Benchmark for Sr2Ag2CoO2Se2 (I4/mmm)

Lattice constant a: calculated: DFT-PBEsol 3.966 Å; DFT-r2SCAN 4.083 Å | measured: 4.102 Å (298 K, powder neutron diffraction)
Lattice constant c: calculated: DFT-PBEsol 20 Å; DFT-r2SCAN 19.66 Å | measured: 19.427 Å (298 K, powder neutron diffraction)